GaAlB2N4 [No. 8], -1.5% uniaxial strain parallel to [001] by PBEsol (remark: without LO-TO splitting) → highest Γ-point phonon frequency 1034 cm^-1
InTe [Fm-3m], -0.5% biaxial strain in the (001) plane by LDA (remark: without LO-TO splitting) → highest Γ-point phonon frequency 98 cm^-1
magnesium calcium tin sulfide (Mg2CaSn2S5) [No. 139] by SevenNet-0 (machine-learned potential) (remark: without LO-TO splitting) → highest Γ-point phonon frequency 321 cm^-1
CsHgMoS4 [F-43m] by PET-OMat-S (machine-learned potential) (remark: without LO-TO splitting) → highest Γ-point phonon frequency 442 cm^-1
orthorhombic SiS2 [Ibam], +1.6% biaxial strain in the (001) plane by PBE+D3(BJ) (remark: without LO-TO splitting) → highest Γ-point phonon frequency 612 cm^-1 [measured: unstrained SiS2 (bulk chain structure of edge-sharing tetrahedra, Ibam): highest zone-centre phonon = 630 cm⁻¹ (Raman)]
cubic CaTiO3 [Pm-3m], at 3 GPa by LDA (remark: without LO-TO splitting) → highest Γ-point phonon frequency 645 cm^-1
lead selenide (PbSe), ultrathin sheet, keeping the SnSe lattice by PET-OMat-S (machine-learned potential) (remark: without LO-TO splitting) → highest Γ-point phonon frequency 155 cm^-1
anatase TiO2 [I41/amd] by PET-MAD-S 1.6 (machine-learned potential) (remark: without LO-TO splitting) → highest Γ-point phonon frequency 604 cm^-1 [measured: highest zone-centre phonon = 639 cm⁻¹ (anatase, powder, Raman)]
In-Cu compound In2Cu [No. 225], uniaxially strained by +1.6% along [001], zero transverse strain by PBEsol (remark: without LO-TO splitting) → highest Γ-point phonon frequency 155 cm^-1
ScB5As6 [No. 38] by GFN1-xTB (tight binding) (remark: without LO-TO splitting) → highest Γ-point phonon frequency 1009 cm^-1
calcium silicide (CaSi2) [No. 213] by r2SCAN (remark: without LO-TO splitting) → highest Γ-point phonon frequency 457 cm^-1 [measured: CaSi2 (layered Zintl phase, R-3m): highest zone-centre phonon = 415 cm⁻¹ (powder, Raman spectroscopy)]
ordered Zr0.25Ti0.75Si [No. 25] by PET-OMat-S (machine-learned potential) (remark: without LO-TO splitting) → highest Γ-point phonon frequency 386 cm^-1
SnCdSeTe [No. 160] by LDA (remark: without LO-TO splitting) → highest Γ-point phonon frequency 134 cm^-1
barium indium niobium oxide (Ba2InNbO6) [No. 123] by PET-OMAD-S (machine-learned potential) (remark: without LO-TO splitting) → highest Γ-point phonon frequency 717 cm^-1
AlB3N2P2 [No. 25] by MACE-MPA-0+D3(BJ) (machine-learned potential) (remark: without LO-TO splitting) → highest Γ-point phonon frequency 1325 cm^-1
SnGeSi4N8 [Pm] by PET-MAD-S 1.6 (machine-learned potential) (remark: without LO-TO splitting) → highest Γ-point phonon frequency 1050 cm^-1